DFT results

As measured, unstrained Ni2B (I4/mcm) has a volume of 8.82 Å³/atom (diffraction). Calculations on Ni$_2$B (I4/mcm, No. 140) (-2% (100) biaxial strain) with PET-OMAD-S (machine-learned potential) yield a volume of 8.3 Å³ per atom.